A neutral Cd-on-Zn antisite in Cd2MgZnS3Te [Pm] (32-atom cell) was studied in PBEsol, where its calculated maximum gap around the Fermi energy equals 1.053 eV and its calculated E_LUMO − E_HOMO equals 1.053 eV.
N substituting for C in Al2CS [R3m] (1 in 7) was studied in PBEsol, where its calculated maximum gap around the Fermi energy equals 0.977 eV and its calculated E_LUMO − E_HOMO equals 0.000 eV.
A neutral Te vacancy in Cd4Se3Te [P3m1] (32-atom cell) was studied in HSE06@PBE, where its calculated maximum gap around the Fermi energy equals 1.171 eV and its calculated E_LUMO − E_HOMO equals 1.171 eV.
NaLaO2 [I41/amd] was studied in B3LYP, where its calculated maximum gap around the Fermi energy equals 4.940 eV and its calculated E_LUMO − E_HOMO equals 4.940 eV.
P substituting for Te in MoSeTe [P-6m2] (1 in 8) was studied in rev-vdW-DF2, where its calculated maximum gap around the Fermi energy equals 0.448 eV and its calculated E_LUMO − E_HOMO equals 0.000 eV.
Al_Ga⁰ in ScGaAl2O6 [R3] (40-atom cell) was studied in HSE06, where its calculated maximum gap around the Fermi energy equals 6.463 eV and its calculated E_LUMO − E_HOMO equals 6.463 eV.
Within HSE06@PBE, ordered Mg0.5Zn0.5O [P3m1] is found to have a calculated maximum gap around the Fermi energy of 3.439 eV and a calculated E_LUMO − E_HOMO of 3.439 eV. Experimentally, Mg0.5Zn0.5O (alloy) has a band gap of 4.5 eV (film).
Within HSE06@PBE, a neutral S-on-Cd antisite in Lu2CdS4 [I41/amd] (28-atom cell) is found to have a calculated maximum gap around the Fermi energy of 1.890 eV and a calculated E_LUMO − E_HOMO of 1.890 eV. Experimentally, undoped Lu2CdS4 (Fd-3m) has a band gap of 2.5 eV (powder, 300 K, optical).
I_Se (site 1 of 3) in a sheet of antimony selenide (Sb2Se3) (16.7% I) was studied in HSE06 (remark: doubtful), where its calculated maximum gap around the Fermi energy equals 0.535 eV.
Sn substituting for Al (next to 1 Bi and 3 Sb) in Al3GaSb3Bi [Pmm2] (1 in 12) was studied in PBEsol, where its calculated maximum gap around the Fermi energy equals 0.309 eV and its calculated E_LUMO − E_HOMO equals 0.000 eV.
Within PBE+D3(BJ), S_In⁰ in indium monosulfide (InS) [C2/m] (under +1% of biaxial strain in the (001) plane, 36-atom cell) is found to have a calculated maximum gap around the Fermi energy of 0.488 eV and a calculated E_LUMO − E_HOMO of 0.000 eV. As measured, undoped InS (Pnnm) has a band gap of 1.9 eV (single crystal, 300 K, optical measurements).
Ta_Zr in zirconium diselenide (ZrSe2) [P21/c] (12.5% Ta) was studied in HSE06 (remark: doubtful), where its calculated maximum gap around the Fermi energy equals 0.469 eV. As measured, undoped ZrSe2 (1T, P-3m1) has a band gap of 1.2 eV.
Ge_Al (site 1 of 3) in HAl5O8 [P63mc] (1 in 10) was studied in PBE, where its calculated maximum gap around the Fermi energy equals 2.501 eV and its calculated E_LUMO − E_HOMO equals 0.000 eV.
Within HSEsol, Sb_Nb (site 3 of 3) in ordered Ta0.25Nb0.75N [Pmm2] (16.7% Sb) is found to have a calculated maximum gap around the Fermi energy of 0.388 eV and a calculated E_LUMO − E_HOMO of 0.388 eV.
Ga_Al in scandium aluminate (ScAlO3) [R32] (1 in 8) was studied in PBE, where its calculated maximum gap around the Fermi energy equals 4.198 eV and its calculated E_LUMO − E_HOMO equals 4.198 eV.
GeSi3 [P-6m2] was studied in HSE06, where its calculated maximum gap around the Fermi energy equals 0.932 eV and its calculated E_LUMO − E_HOMO equals 0.932 eV.
H_i⁰ in Si3Ge2Sn [P3m1] (under +1% of biaxial strain in the (0001) plane (on the ordered crystal's own axes), 24-atom cell) was studied in HSE06, where its calculated maximum gap around the Fermi energy equals 0.612 eV and its calculated E_LUMO − E_HOMO equals 0.000 eV.
Vac_F⁰ in cesium hexafluorohafnate (Cs2HfF6) [P-3] (27-atom cell) was studied in revPBE, where its calculated maximum gap around the Fermi energy equals 5.734 eV and its calculated E_LUMO − E_HOMO equals 1.223 eV.
Ga10Al2SiAs11 [R3] was studied in PBE, where its calculated maximum gap around the Fermi energy equals 0.364 eV and its calculated E_LUMO − E_HOMO equals 0.000 eV.
Within PBE0@PBE, Sn_Mg in Mg2ZnO3 [P-3m1] (under +1.2% of biaxial strain in the (0001) plane ({111} on the underlying cubic axes), 1 in 8) (remark: doubtful) is found to have a calculated maximum gap around the Fermi energy of 2.488 eV.
Within vdW-DF-cx, As substituting for S in Li4SSe [R-3m] (14.3% As) is found to have a calculated maximum gap around the Fermi energy of 2.300 eV and a calculated E_LUMO − E_HOMO of 0.293 eV.
Within mBJ, Cl_O (next to 3 Cd and 1 Zn) in ordered Cd0.5Zn0.5O [R3m] (1 in 14) is found to have a calculated maximum gap around the Fermi energy of 1.463 eV and a calculated E_LUMO − E_HOMO of 0.000 eV.
Within rev-vdW-DF2, Ga_Si (site 1 of 5) in SnSi5C6 [Cm] (1 in 10) is found to have a calculated maximum gap around the Fermi energy of 1.085 eV and a calculated E_LUMO − E_HOMO of 0.000 eV.
S_i⁰ in ordered Cd0.5Zn0.5S [P-4m2] (32-atom cell) was studied in PBE+D3(BJ), where its calculated maximum gap around the Fermi energy equals 1.085 eV and its calculated E_LUMO − E_HOMO equals 1.085 eV.
S_N in baddeleyite-type TaNO (12.5% S) was studied in mBJ, where its calculated maximum gap around the Fermi energy equals 2.544 eV and its calculated E_LUMO − E_HOMO equals 0.000 eV. When undoped TaNO (P21/c) is measured, the band gap is 2.5 eV (approximate value).
Within HSEsol, polar orthorhombic hafnium oxide [Pca21] is found to have a calculated maximum gap around the Fermi energy of 6.004 eV and a calculated E_LUMO − E_HOMO of 6.004 eV. Measurements on HfO2 (phase not stated) find a band gap of 6.0 eV (gate oxide).
Within HSE06, Sn substituting for Sb in Al2PSb [P-4m2] (1 in 8) is found to have a calculated maximum gap around the Fermi energy of 0.768 eV and a calculated E_LUMO − E_HOMO of 0.000 eV.
PbSnTe2 [R-3m] was studied in PBEsol, where its calculated maximum gap around the Fermi energy equals 0.241 eV and its calculated E_LUMO − E_HOMO equals 0.241 eV.
Within PBE, Vac_Cd⁰ (site 5 of 6) in Cd6S3SeTe2 [P3m1] (36-atom cell) (remark: doubtful: the moment doesn't fit the electron count, so bands are partly filled on this k-mesh) is found to have a calculated maximum gap around the Fermi energy of 0.247 eV and a calculated E_LUMO − E_HOMO of 0.000 eV.
Within PBEsol+D3, AlBN2 [P3m1] (under -1% of biaxial strain in the (0001) plane) is found to have a calculated maximum gap around the Fermi energy of 3.885 eV and a calculated E_LUMO − E_HOMO of 3.885 eV.
Within HSEsol, Vac_As⁰ (site 2 of 3) in In3Al2P2As3 [Cm] (30-atom cell) is found to have a calculated maximum gap around the Fermi energy of 0.410 eV, a calculated E_LUMO − E_HOMO of 0.000 eV and a maximum local spin moment of 0.073 μB.
Within AM05, Vac_Cd⁰ (site 6 of 6) in Cd3SSe2 [Cm] (36-atom cell) (remark: doubtful: the moment doesn't fit the electron count, so bands are partly filled on this k-mesh) is found to have a calculated maximum gap around the Fermi energy of 0.982 eV and a calculated E_LUMO − E_HOMO of 0.000 eV.